First-principles data

formula, space group, theory, bulk modulus K [GPa], experimental value
Al6PAs3Sb2, P3m1, PET-OMat-S (machine-learned potential), 60, -
Li2TaBiO6, R3, GGA-PBEsol, 118, -
Sr2Ir2GaSn, P4mm, PET-OMAD-S (machine-learned potential), 48, -
Y3ScO, Pm-3m, SG4, 70, -
Ni6AlAs, P4/mmm, GGA-PBEsol, 211, -
Mg2ScPd, F-43m, GGA-PBEsol, 75, -
TaNiAl2, P4/mmm, GGA-PBEsol, 171, -
Mg2HgZnSe4, R3m, PET-MAD-S 1.6 (machine-learned potential), 49, -
RbYIn2F6, R3, GGA-PBEsol, 7, -
CaMgIn2, Fm-3m, GGA-PBEsol, 42, -
AlSnSe2, I4/mcm, MACE-MPA-0 (machine-learned potential), 33, -
In4GeSb2Se, I-42m, GGA-PBEsol, 44, -
ScAgSn2, P4/mmm, PET-OMAD-S (machine-learned potential), 78, -
SrCaNI, P-3m1, GGA-PBEsol, 51, -
Nb2Ru, P-3m1, MACE-MPA-0 (machine-learned potential), 230, -
InPS, P21/m, GGA-PBEsol, 68, -
GaN, P42/mnm, r²SCAN, 185, GaN (P63mc): bulk modulus = 202.4 GPa (experimental value quoted from Tsuchiya et al.)
Mg3BN3, P4/mmm, vdW-DF-cx, 119, -
Ta2Ti2Ru, I4/mmm, GGA-PBEsol, 183, -
Sc2PbSnO6, R-3, PET-MAD-S 1.6 (machine-learned potential), 134, -
ScAl2In3Se6, Cm, MACE-MPA-0 (machine-learned potential), 38, -
InAl2GaAsBi3, Pm, PET-MAD-S 1.6 (machine-learned potential), 46, -
Sc2ZrTiAg8, I4/mmm, PET-OMat-S (machine-learned potential), 96, -
Mg3Hg2ZnSe6, P3m1, GGA-PBEsol, 51, -
Sc2RhAu, P4/mmm, GGA-PBEsol, 133, -
Pt2Pd3, I4/mmm, HSE, 214, -
K2TeI4, I4/mmm, DFT-LDA, 14, -
Ca4SbTe2Cl, I4/mmm, PET-MAD-S 1.6 (machine-learned potential), 35, -
MgNiSi, P4/nmm, GGA-PBEsol, 98, -
Zr2InSn, P4/mmm, HSE, 102, -
AlGaV2O8, Cm, GGA-PBEsol, 164, -
SrHfNbVO8, Cm, GGA-PBEsol, 53, -